DFT results

formula & space group & theory & remark & theoretical electronic band gap [eV] & expt. \\
\hline
low clinoenstatite MgSiO3 & - & HSE06 & - & 6.8 & MgSiO3 (enstatite, Pbca): band gap 8.8 eV (300 K, normal-incidence specular reflectance) \\
tetragonal TbSF & P4/nmm & DD-r2SCANH & 4f levels left out & 2.8 & - \\
orthorhombic WSn2 & Fddd & r2SCAN & - & 0.0 & - \\
tetragonal B2AsP & I-42d & HSE06 & - & 1.9 & - \\
Cu2GeTe2Se & Cmc21 & HSE06 & - & 0.4 & - \\
rhombohedral Ga7Te10 & R32 & r2SCAN+rVV10 & - & 1.1 & - \\
monoclinic Ca2Cu2HfS5 & C2/m & r2SCAN & - & 0.4 & - \\
low-cristobalite GaPO4 & - & B3LYP & - & 6.7 & GaPO4 (P3121): band gap 7.1 eV \\
rhombohedral In3GaO6 & R-3 & HSE06 & - & 3.0 & - \\
tetragonal Ga2GeTe & I-42d & DD-r2SCANH with spin-orbit coupling & - & 0.9 & - \\
orthorhombic AuAsS & Pca21 & r2SCAN+D4 & - & 0.6 & - \\
CdAlSbTe & Pmn21 & DD-r2SCANH with spin-orbit coupling & - & 1.9 & - \\
orthorhombic Ca3CdO4 & Cmmm & r2SCAN+rVV10 & - & 3.3 & - \\
orthorhombic RaNb2O6 & C2221 & HSE06 & - & 4.4 & - \\
monoclinic HfO2 & - & PBE0 & - & 6.5 & band gap 5.7 eV (monoclinic) \\
La3InTe6 & Pnnm & HSE06 & - & 0.8 & - \\
zinc-blende BeSe & F-43m & an optimally tuned hybrid with spin-orbit coupling & - & 4.0 & band gap 4.0 eV \\
cubic Mg3CdS4 & P-43m & HSEsol & - & 3.7 & - \\
trigonal CdIn2S4 & P-3m1 & HSE06+D3 & - & 0.6 & CdIn2S4 (spinel, Fd-3m): band gap 2.28 eV (300 K, indirect, allowed, optical) \\
orthorhombic Ag2SnTe2Se & Cmc21 & HSE06 & - & 0.5 & - \\
monoclinic NaSbS2 & - & r2SCAN+rVV10 & - & 1.0 & band gap 1.73 eV (monoclinic, powder, 300 K, UV-Vis diffuse reflectance) \\
monoclinic GaCrO3 & C2/m & HSEsol & - & 4.4 & - \\
tetragonal CuBe2GaSe4 & I-42m & r2SCAN+rVV10 & - & 2.0 & - \\
monoclinic Hf2TiO6 & P21/c & r2SCAN0 & - & 5.8 & - \\